SrCa$_2$O$_3$ (Immm) was studied in LMBJ, where its calculated band gap equals 4.89 eV. Within PET-OMat-S (machine-learned potential), Zr6Cr3IrPt2 (Cmmm) is found to have an isotropic shear modulus μ (Hill approximation) of 51.39 GPa, a VRH-averaged elastic modulus E of 137.5 GPa, a highest Gamma-point phonon wavenumber of the calculated cell of 226.6 1/cm, an excess enthalpy over a mechanical mixture of P4/mmm Zr$_2$CrPt and P4/mmm Zr$_2$CrIr of 1.983 meV atom⁻¹, a polycrystalline Poisson's ratio ν (Hill average) of 0.338 and a polycrystalline longitudinal elastic wave velocity v$_l$ of 4.561 km/s. Sb$_2$Se$_2$Te (R-3m) was studied in rVV10, where its volume per atom equals 30.0 Å3/atom. Measurements on Sb2Se2Te (R3m) find a volume of 28.79 Å³/atom (diffraction). Bi<sub>2</sub>SSb<sub>2</sub>SeTe<sub>4</sub> (Cm) (uniaxial [001] strain of -2%) was studied in r2SCAN+D3(BJ), where its energy difference ΔE with respect to the unstrained lattice equals 2.210 meV atom⁻¹ and its axial stress under uniaxial loading (tensile positive) equals -1.129 GPa. Within DFT-PBEsol, AgAlS2 (Pna21) is found to have an E$_f$ of -0.77 eV atom⁻¹. Mg$_2$VO$_3$ (C2/m) was studied in DFT-PBEsol, where its Θ$_D$ (elastic) equals 810.7 K. Ga$_3$PSb$_2$ (P3m1) was studied in DFT-r2SCAN, where its volume per atom equals 25.9 Å3/atom. Within vdW-DF-cx, Ti$_2$CuAg$_3$ (P-6m2) ((11-20)-plane biaxial strain: +0.75%) is found to have a calculated band gap of 0.00 eV. Within sX-LDA, Mo3IrAgAl3 (P3m1) (remark: doubtful: the average over energy may be far from the value at the Fermi level itself, and can even change the other way) is found to have an electronic DOS in a window of about ±0.2 eV centered on the Fermi energy of 0.385 states/eV per atom. Within DFT-PBEsol, SrSnP$_2$O$_8$ (C2/m) (remark: without LO-TO splitting) is found to have a highest phonon wavenumber at q = 0 (without LO–TO splitting) of 1176 1/cm. Within DFT-PBEsol, MgGeP$_2$O$_8$ (C2/m) is found to have an electron effective mass of 0.57 m_e. Mg$_5$ZnO$_6$ (P4/mmm) (at a pressure of 3 GPa) was studied in mBJ, where its calculated direct band gap equals 6.031 eV. Rb$_2$PdOSe (Imm2) was studied in DFT (LDA), where its E$_f$ equals -1.03 eV atom⁻¹. Within GW (G0W0 from PBE), AgLi$_2$LaP$_2$ (P-3m1) is found to have a calculated band gap of 0.54 eV. Within r2SCAN+D4, LaCuZnAl$_2$ (I-4m2) is found to have a volume per atom of 19.3 Å3/atom. KTl2InF4 (Pm) was studied in DFT-r2SCAN (remark: without LO-TO splitting), where its highest phonon wavenumber at q = 0 (without LO–TO splitting) equals 306 1/cm.